Simulation summary

At the r2SCAN+rVV10 level, La5Sb3 (P6_3/mcm) (remark: the magnetic order is undecided) shows a total magnetic moment per atom of 0.21 μB/atom.

At the r2SCAN+rVV10 level, the (210) surface of HfRh (Pm-3m) shows a surface energy per unit area of 2.22 J m⁻².

At the DFT (r2SCAN) level, ilmenite-type LiNbO3 (R-3) shows a separation between the self-trapped electron level and the bottom of the conduction band of 2.10 eV and a stabilization energy due to electron self-trapping of 0.84 eV.

At the DFT (r2SCAN) level, the (221) surface of Nb6GaSn (Pm-3) shows a work function φ of 3.91 eV.

At the DFT (r2SCAN) level, the (11-21) surface of WGe2 (P6222) shows a work function φ of 4.48 eV.

At the band alignment in G0W0 (on r2SCAN's bands) level, the (20-1) facet of Al2Te5 (C2/m) shows a G0W0 ionization potential of the most stable surface of 5.57 eV and a G0W0 electron affinity of 3.97 eV.

At the RPBE level, the (012) surface of Mn3CoB4 (Pm) shows a RPBE-calculated hydrogen adsorption energy ΔE_H* of -0.43 eV, an OH adsorption energy (RPBE) of -0.56 eV and a RPBE ΔΔE_ads (H − OH) of 0.13 eV.

According to DFT (r2SCAN), NdFe2Ge2 (I4/mmm) has a rigidity modulus of 55 GPa and a Young's modulus E of 140 GPa.

At the r2SCAN+rVV10 level, the (111) facet of K2Pt2Sn (C2/c) shows a surface energy per unit area of 0.57 J m⁻².

According to r2SCAN+U, Ca24BiCo5O36 (P-3) has a rigidity modulus of 64 GPa and a Young's modulus E of 163 GPa.

According to DFT (r2SCAN), Hf2Ge (I4/mcm) has a bulk modulus K of 141 GPa.

According to hybrid DFT (HSE06), tetragonal LaVO4 (I41/amd) has a computed E_g of 4.68 eV. Experiment gives LaVO4 (monoclinic monazite, P21/c) a band gap of 3.5 eV (powder).

According to DFT (r2SCAN), Ti3Tc (Immm) has a total magnetic moment per atom of 0.00 μB/atom.

At the DFT (r2SCAN) level, the (20-21) facet of ZrNiAl (P-62m) (non-spin-polarized) shows a surface energy per unit area of 2.11 J m⁻².

At the DFT (r2SCAN) level, Ca3Au2In3 (P-62m) shows a formation energy from the elements of -0.68 eV atom⁻¹.

At the DD-RSH-CAM with spin-orbit coupling level, rhombohedral BaTiO3 shows a computed E_g of 4.76 eV. In the lab, BaTiO3 (tetragonal, P4mm) shows a band gap of 3.3 eV.

According to DFT (r2SCAN), V9Te8 (P1) has a maximum local moment m_max of 2.10 μB and a saturation magnetization of 0.00 T.

At the r2SCAN, at 300 K with vibrations level, Ti2TaC3 (Immm) shows an equilibrium volume at room temperature (r2SCAN + phonons) of 10.58 A^3/atom.

At the hybrid DFT (HSE06) level, AgCuZnGeTe4 (I-4) shows a computed E_g of 1.01 eV.

According to DFT (r2SCAN), Zr3NiGa3 (C2/m) has a total magnetic moment per atom of 0.00 μB/atom.

According to HSEsol, Hg2Cd3SeS4 (I-4m2) has a formation energy from the elements of -0.57 eV atom⁻¹.

According to DFT (r2SCAN), Bi2CoFeO6 (P4mm) has a cell volume per atom of 13.1 A^3/atom.

According to the study of adsorption in HSE06+D4 (starting from r2SCAN+rVV10's structures), the (0001) facet of kawazulite (Bi2Te2Se) has an adsorption energy E_ads of CO calculated using HSE06 with the D4 dispersion correction of -0.10 eV.

At the HSE06 with spin-orbit coupling level, Pt3In2Bi (Cmcm) shows a SOC-induced band gap narrowing (HSE06) of 0.00 eV.